DFT results

Calculations on rhombohedral Ni-Pt compound NiPt (R-3m, #166) ((10-10) in-plane biaxial strain of +0.75%) with PBEsol+DMFT yield a largest paramagnetic-state d-shell local moment at long times of 0.530 Bohr magnetons, a maximum short-time (τ = 0) d-shell moment of 1.060 Bohr magnetons and an effective mass enhancement of 2.368.
Calculations on Al3PSb2 (Imm2) with mTASK yield a computed VBM–CBM gap of 1.94 eV.
With r²SCAN+rVV10, we obtain for tetragonal strontium lithium aluminum silicide Sr2Li3Al4Si (P-4m2, #115) (remark: doubtful: it includes the strain energy of another functional's geometry) a heat of formation of -0.15 eV per atom.
With GGA-PBEsol, we obtain for rhombohedral Ga7P5As2 (R3m, #160) a heat of formation of -0.38 eV per atom.
With r²SCAN+D4, we obtain for rhombohedral SrGaB2O6 (R-3, #148) ((0001) in-plane biaxial strain of +1%) a density of electronic states g(E) within roughly 0.2 eV on either side of the Fermi level of 0.750 states/eV per atom, an elastic strain energy of 1.454 meV/atom and a mean biaxial stress (tension positive) of 2.032 GPa.
With GGA-PBEsol, we obtain for YSc2InN4 (Pmmm) (remark: doubtful) a hole effective mass (harmonic mean over directions) of 0.568 m_0.
With PBEsol+DMFT, we obtain for hexagonal Pt-Pd compound PtPd (P-6m2, #187) a largest paramagnetic-state d-shell local moment at long times of 0.115 Bohr magnetons, a maximum short-time (τ = 0) d-shell moment of 0.751 Bohr magnetons and an effective mass enhancement of 1.110.
With r²SCAN, we obtain for triclinic K6B2As3P (P1, #1) an average high-frequency dielectric constant of 4.228 and an orientationally averaged refractive index in the long-wavelength limit of 2.056.
With GGA-PBEsol, we obtain for tetragonal Mg-Al-In compound MgAlIn2 (I-4m2, #119) ((001) in-plane biaxial strain of -3%) a cell volume per atom of 21.5 Å³ per atom.
Calculations on CdHg2S2Se (R3m) with PET-OMAD-S (machine-learned potential) yield a heat of formation of -0.32 eV per atom.
Calculations on tetragonal titanium iron hydride Ti2FeH2 (I4/mmm, #139) with SevenNet-l3i5 (machine-learned potential) (remark: without LO-TO splitting) yield a highest optical phonon frequency at Γ of 1275 cm^-1.
With r²SCAN, we obtain for CGe13 (I-4m2) a density of electronic states g(E) within roughly 0.4 eV on either side of the Fermi level of 0.074 states/eV per atom.
Calculations on orthorhombic AlB2PAs2 (Imm2, #44) (uniaxial strain ∥ [010]: +3.6%) with HSE yield a cell volume per atom of 16.0 Å³ per atom.
With PET-MAD-S 1.6 (machine-learned potential), we obtain for triclinic indium aluminum gallium sulfide In2AlGaS6 (P1, #1) a bulk modulus B_0 of 32 GPa.
With PET-OMAD-S (machine-learned potential), we obtain for orthorhombic MgTe (magnesium telluride) (Pmmn, #59) a cell volume per atom of 36.0 Å³ per atom. In the lab, MgTe (P63mc) shows a volume of 32.42 Å³/atom (diffraction).
With r²SCAN, we obtain for PdAuZn (I4mm) (+1.5% biaxial strain in the (001) plane) a lattice strain perpendicular to the (001) planes of -2.923 %.
With PBEsol+DMFT, we obtain for trigonal Ni-Pt compound Ni2Pt (P-3m1, #164) a computed VBM–CBM gap of 0.00 eV.
Calculations on monoclinic Mg-Cu-Al-Ga compound Mg3Cu6Al2Ga (C2/m, #12) with PET-OMAD-S (machine-learned potential) yield a heat of formation of -0.13 eV per atom.
Calculations on trigonal indium manganese vanadium bromide InMnVBr6 (P312, #149) with LDA yield a density of electronic states g(E) within roughly 0.2 eV on either side of the Fermi level of 0.551 states/eV per atom, an electron spin polarization in an energy window around E_F of 99.66 % and a maximum local spin moment of 4.253 Bohr magnetons.
With r²SCAN, we obtain for SrPtWO6 (P312) (remark: without LO-TO splitting) a highest optical phonon frequency at Γ of 766 cm^-1.
Calculations on rhombohedral Ti2Pt2GeSi (R3m, #160) ((0001) in-plane biaxial strain of -3%) with r²SCAN yield a lattice parameter a of 4.051 angstrom, a lattice parameter c of 41.95 angstrom, a D_calc of 9.805 g/cc, a mean nearest-neighbour distance of 2.510 angstrom, a smallest first-neighbour distance of germanium of 2.524 angstrom and a d_max from Ge to its first coordination shell of 2.612 angstrom.
With r²SCAN, we obtain for Y2O2Te (P-3m1) a heat of formation of -3.22 eV per atom.
Calculations on trigonal Ga3NPSb (P3m1, #156) (6 GPa) with r²SCAN (remark: doubtful) yield a density of electronic states g(E) within roughly 0.2 eV on either side of the Fermi level of 0.159 states/eV per atom.
Calculations on tetragonal Nb-Ta-Mo compound Nb4TaMo3 (P4/mmm, #123) with GGA-PBEsol yield a bulk modulus B_0 of 222 GPa.
Calculations on monoclinic ZrSe2 (zirconium diselenide) (P21/m, #11) with GGA-PBEsol yield an isotropic shear modulus μ (Hill approximation) of 32.12 GPa, a Hill-averaged Young's modulus of 83.41 GPa, a ν_VRH of 0.298, a polycrystalline longitudinal sound velocity of 4.274 km s⁻¹ and a transverse wave speed c_T in a polycrystalline solid of 2.292 km s⁻¹.
With DD-PBE0, we obtain for orthorhombic BN (boron nitride) (Fmm2, #42) (shear strain of +1.8% between the [001] and [010] directions) a computed minimum direct energy gap of 6.759 eV. When BN (hexagonal (h-BN), P63/mmc) is measured, the smallest direct gap is 6.4 eV (film, 300 K, photocurrent spectroscopy).
Calculations on Y2HfP3 (I4/mmm) with revTPSS yield a cell volume per atom of 20.6 Å³ per atom.
Calculations on BaMgZnGa2 (I-4m2) (+2% uniaxial strain along [110]) with HSE yield a cell volume per atom of 24.4 Å³ per atom.
With r²SCAN+D3(BJ), we obtain for ZrNb2ReS8 (P3m1) (+1.6% biaxial strain in the (0001) plane) a lowest q = 0 optical phonon frequency ν_opt (minus sign if imaginary) of 16.30 cm^-1.
Calculations on cubic Li6PO5I (F-43m, #216) with SOGGA (remark: doubtful) yield a hole effective mass (harmonic mean over directions) of 3.061 m_0.
Calculations on cubic La-Zn-Pd compound LaZn4Pd (F-43m, #216) with HISS yield a density of electronic states g(E) within roughly 0.2 eV on either side of the Fermi level of 0.520 states/eV per atom.
Calculations on L10 FeCo with r²SCAN yield a computed VBM–CBM gap of 0.00 eV. In the lab, FeCo (phase not stated) shows a band gap of 0 eV (metallic, no gap).